| Compound | Symmetry | System | experimental value | Theory | Remark | Highest Γ-point phonon frequency [cm-1] |
|---|---|---|---|---|---|---|
| Ru3Mo3Al2 | R32 | - | - | PET-OMAD-S (machine-learned potential) | without LO-TO splitting | 350 |
| SrPt₃Si₂ | #191 | - | - | HSE06 hybrid DFT | without LO-TO splitting | 363 |
| CdSc₃N | #221 | lattice parameters set to MgSc₃N values | - | PET-OMat-S (machine-learned potential) | without LO-TO splitting | 391 |
| Ca₃La₂ | #166 | - | - | PET-OMat-S (machine-learned potential) | without LO-TO splitting | 144 |
| AgZnSO₄F | #15 | - | - | HSE06 hybrid DFT | without LO-TO splitting | 1137 |
| Sc₄PAsBi₂ | #10 | pressure: 0.5 GPa | - | GGA-PBEsol | without LO-TO splitting | 303 |
| orthorhombic RuB₂ | - | under biaxial strain of +0.5% in the (100) plane | - | r2SCAN meta-GGA | without LO-TO splitting | 829 |
| Sc₂HgIn | #225 | - | - | HSE06 hybrid DFT | without LO-TO splitting | 190 |
| Ca₃Zn₂Ga | #123 | - | - | WC | without LO-TO splitting | 189 |
| MoP2 | C2/m | +3% biaxial strain in the (001) plane | - | GGA-PBEsol | without LO-TO splitting | 435 |
| anatase TiO₂ | - | [001], [100] shear strain component = +1.5% | unstrained TiO2 (anatase, I41/amd): highest zone-centre phonon = 639 cm⁻¹ (powder, Raman) | r2SCAN meta-GGA | without LO-TO splitting | 631 |
| Mg₂SiO₄ | #122 | pressure: 1.5 GPa | Mg2SiO4 (spinel, Fd-3m) at ambient pressure: highest zone-centre phonon = 837 cm⁻¹ (powder, micro-Raman) | GGA-PBEsol | without LO-TO splitting | 939 |
| MgPt₂Ga | #123 | - | - | GGA-PBEsol | without LO-TO splitting | 304 |
| YAgCu | #107 | - | - | PET-OMAD-S (machine-learned potential) | without LO-TO splitting | 192 |
| CsCo₂P₂ | #139 | +1.6% axial strain in the [001] direction | - | HSE06 hybrid DFT | without LO-TO splitting | 413 |
| NaMoAl2F6 | Fm-3m | - | - | GGA-PBEsol | without LO-TO splitting | 542 |
| BiIn3S2Te4 | R3m | - | - | rVV10 | without LO-TO splitting | 206 |
| LiMnSb | #129 | - | - | r2SCAN meta-GGA | not the ground state; doubtful; without LO-TO splitting | 304 |
| Kr | #223 | - | - | optPBE-vdW | without LO-TO splitting | 84 |
| LaSeO₃F | #2 | uniaxial ε_[001] = -4.5%, ε⊥ = 0 | - | r2SCAN meta-GGA | without LO-TO splitting | 866 |
| MgGeP2 | I-42d | +1.6% uniaxial strain along [001] | - | GGA-PBEsol | without LO-TO splitting | 380 |
| B2 NiMn | Pm-3m | -1.6% uniaxial strain along [110] | - | PET-OMat-S (machine-learned potential) | without LO-TO splitting | 247 |
| CdCaTe2 | P4/mmm | - | - | PBEsol+D3(BJ) | without LO-TO splitting | 209 |
| MgHfZnGa | #47 | (010)-plane biaxial strain: +2.25%, cell clamped out of plane | - | GGA-PBEsol | without LO-TO splitting | 277 |
| VRu₂Si | #225 | pressure: 7.5 GPa | - | HSE06 hybrid DFT | not the ground state; without LO-TO splitting | 315 |
| B19 VPt | Pmma | +1.6% uniaxial strain along [010] | - | GGA-PBEsol | without LO-TO splitting | 263 |
| Sr2MgAl | R3m | - | - | GGA-PBEsol | without LO-TO splitting | 283 |
| CsRb₂Bi | #225 | - | - | r2SCAN meta-GGA | without LO-TO splitting | 72 |
| LiYPdSi | #216 | - | - | DFT-LDA | without LO-TO splitting | 364 |
| HfSn2Te6 | P-3m1 | +2% biaxial strain in the (0001) plane | - | rVV10 | without LO-TO splitting | 160 |
| In₄Al₂As₃P₃ | #156 | - | - | PET-OMat-S (machine-learned potential) | without LO-TO splitting | 421 |
| cubic CaGeO₃ perovskite | - | - | - | r2SCAN meta-GGA | without LO-TO splitting | 713 |